Computed values

Formula & Symmetry & Case & Method & V/N [Å^3/atom] & lab value \\
\hline
TiNbO$_{4}$ & I-4m2 & - & r2SCAN meta-GGA & 12 & - \\
ordered Sn$_{0.5}$Ge$_{0.3}$Si$_{0.2}$ & Imm2 & - & r2SCAN meta-GGA & 28 & - \\
MoCu$_{3}$Se$_{4}$ & P-43m & - & DFT-LDA & 20 & - \\
C$_{13}$H$_{10}$N$_{4}$O$_{5}$ & C2 & +3% biaxial strain in the (010) plane & PET-MAD-S 1.6+D3(BJ) (machine-learned potential) & 10 & unstrained C13H10N4O5 (C2): volume = 9.89 Å³/atom (120 K, diffraction) \\
FeAsP & P2/m & - & HSE06 hybrid DFT & 14 & - \\
C$_{17}$H$_{15}$NO$_{4}$ & P1 & at 3 GPa & HSE06+D3 & 8 & C17H15NO4 (P1) at ambient pressure: volume = 10.02 Å³/atom (293 K, diffraction) \\
In$_{3}$S$_{4}$ & Cmmm & - & PET-MAD-S 1.6 (machine-learned potential) & 23 & In3S4 (Fd-3m): volume = 22.02 Å³/atom (diffraction) \\
CTe2 & Pnma & - & r2SCAN+rVV10 & 34 & - \\
ordered PbMg$_{0.5}$Cd$_{0.5}$SnSe$_{3}$ & C2 & -0.5% biaxial strain in the (010) plane & DFT (PBEsol) & 25 & - \\
La$_{2}$Ir$_{3}$CdSi$_{4}$ & P-4m2 & at 1.5 GPa & r2SCAN meta-GGA & 18 & - \\
TiV$_{2}$W & Immm & - & MACE-MPA-0 (machine-learned potential) & 15 & - \\
Ni2AgCu5 & C2/m & - & DFT (PBEsol) & 12 & - \\